Simulation summary

## Ca6ZrSe8 [Fm-3m, #225], neutral Se vacancy defect (6-fold site), 30-atom cell
DFT-HSE06 results
calculated largest energy gap near the Fermi level: 1.777 eV
calculated energy gap between occupied and unoccupied states: 0.461 eV
total spin moment per cell: 0.000 μ_B
maximum atom-resolved spin moment: 0.000 μ_B

## RbTlIn2I4 [P2/m, #10], Hg at the Tl position, 1 in 4
DFT-HSE06 results
calculated largest energy gap near the Fermi level: 1.994 eV
calculated energy gap between occupied and unoccupied states: 0.000 eV

## tricalcium tungstate [R-3, #148], Br at the O position (site 2 of 2), 1 in 24
DFT-HSE06 results
calculated largest energy gap near the Fermi level: 3.469 eV
calculated energy gap between occupied and unoccupied states: 1.333 eV
total spin moment per cell: 1 μ_B
maximum atom-resolved spin moment: 0.480 μ_B
expt.: undoped Ca3WO6 (P21/c): band gap 3.6 eV (powder, diffuse reflectance)

## LiCd2GaS4 [I-42m, #121]
LAK results
calculated largest energy gap near the Fermi level: 2.863 eV
calculated energy gap between occupied and unoccupied states: 2.863 eV

## rhombohedral perovskite lanthanum aluminum oxide, Lu at the La position, 1 in 8
DFT-HSE06 results
calculated largest energy gap near the Fermi level: 5.758 eV
calculated energy gap between occupied and unoccupied states: 5.758 eV
expt.: undoped LaAlO3 (R-3c): band gap 5.6 eV (single crystal, optical measurement)

## Mg3CdZn2S6 [R3m, #160], Cl at the S position (site 5 of 6), 1 in 18
DFT-HSE06 results
remark: doubtful: the run may have ended in a false, metastable or unconverged electronic or spin state
calculated largest energy gap near the Fermi level: 2.566 eV

## CdAt3 [C2, #5], Br at the At position (site 1 of 4), 1 in 24
MS1 results
calculated largest energy gap near the Fermi level: 1.696 eV
calculated energy gap between occupied and unoccupied states: 1.696 eV

## zircon-type hafnium orthosilicate, Br at the O position, 1 in 24
GW (G0W0@r²SCAN) results
remark: doubtful
calculated largest energy gap near the Fermi level: 2.914 eV
expt.: undoped HfSiO4 (amorphous): band gap 6.0 eV